First-principles data

We ran r2SCAN meta-GGA on BaSrCrNbO6 in F-43m (spins ferromagnetic) and found that its ΔH_f is -3.10 eV atom⁻¹.
When VFe2Al in No. 123 is calculated with PET-OMat-S (machine-learned potential), the ΔH_f is -0.36 eV atom⁻¹.
When CaCdCu4O6 in No. 11 is calculated with r2SCAN meta-GGA, the ΔH_f is -1.20 eV atom⁻¹.
When GaBPAs in R3m is calculated with DFT-LDA, the ΔH_f is -0.10 eV atom⁻¹.
When CoAl6Ge2 in No. 190 is calculated with r2SCAN meta-GGA, the ΔH_f is 0.07 eV atom⁻¹.
When Ba2FeH6 in No. 225 is calculated with HSE06 hybrid DFT, the ΔH_f is -0.51 eV atom⁻¹.
We ran HSE06 hybrid DFT on MgCd5Se2Te4 in No. 156 and found that its ΔH_f is -0.70 eV atom⁻¹.
We ran PET-MAD-S 1.6 (machine-learned potential) on ZnTiCl6 in No. 148 and found that its ΔH_f is -1.56 eV atom⁻¹.
When WTiS4 in P-6m2 is calculated with DFT-LDA, the ΔH_f is -1.17 eV atom⁻¹.
We ran HSE06 hybrid DFT on In2Al4As3P3 in No. 156 and found that its ΔH_f is -0.54 eV atom⁻¹.
When Cs2CuNiCl6 in No. 164 is calculated with WC (remark: doubtful: it includes the strain energy of another functional's geometry), the ΔH_f is -1.21 eV atom⁻¹.
We ran DFT-LDA on ordered Hf0.75Zr0.25O2 in No. 115 (remark: doubtful: it includes the strain energy of another functional's geometry) and found that its ΔH_f is -3.86 eV atom⁻¹.
When Sr6TaO8 in No. 225 is calculated with MS-PBEl, the ΔH_f is -2.69 eV atom⁻¹.
We ran r2SCAN meta-GGA on Gd3Co2Zn in No. 123 and found that its ΔH_f is -0.07 eV atom⁻¹.
When LaSeH in No. 187 is calculated with WC, the ΔH_f is -1.55 eV atom⁻¹.
When Sn4S6SeTe in No. 156 is calculated with PET-OMAD-S (machine-learned potential) (remark: doubtful: it includes the strain energy of another functional's geometry), the ΔH_f is -0.36 eV atom⁻¹.
We ran DFT (PBEsol) on ZrIrCuIn in No. 216 and found that its ΔH_f is -0.43 eV atom⁻¹.
When CdCoAl4O8 in F-43m is calculated with DFT-LDA (remark: doubtful: it includes the strain energy of another functional's geometry), the ΔH_f is -2.80 eV atom⁻¹.
When MnGeF6 in No. 2 is calculated with HSE06 hybrid DFT, the ΔH_f is -2.74 eV atom⁻¹.
We ran RPA@r2SCAN on NbNi3 in No. 194 and found that its ΔH_f is -0.26 eV atom⁻¹. In experiments on NbNi3 (Pmmn), the formation enthalpy is -127.2 kJ/mol (powder, calorimetry).
We ran DFT (PBEsol) on Cu2SiP2 in No. 122 and found that its ΔH_f is -0.12 eV atom⁻¹.
When Ni8PdAu3 in No. 187 is calculated with PET-OMat-S (machine-learned potential), the ΔH_f is 0.20 eV atom⁻¹.
We ran DFT (PBEsol) on MgZn6Se5Te2 in No. 160 and found that its ΔH_f is -0.61 eV atom⁻¹.
We ran r2SCAN meta-GGA on NaInSnF6 in P312 and found that its ΔH_f is -2.63 eV atom⁻¹.